Simulation summary

A15 Nb3Rh (-1% axial strain in the [110] direction) was studied in r²SCAN, where its atomic volume equals 17 Å³ per atom. Experiment gives unstrained Nb3Rh (Pm-3n) a volume of 16.73 Å³/atom (diffraction).

NiGe (P6_3/mmc) (at the lattice parameters of NiSn) was studied in LDA (remark: without LO-TO splitting), where its maximum zone-center phonon frequency (no LO-TO splitting) equals 235 cm⁻¹.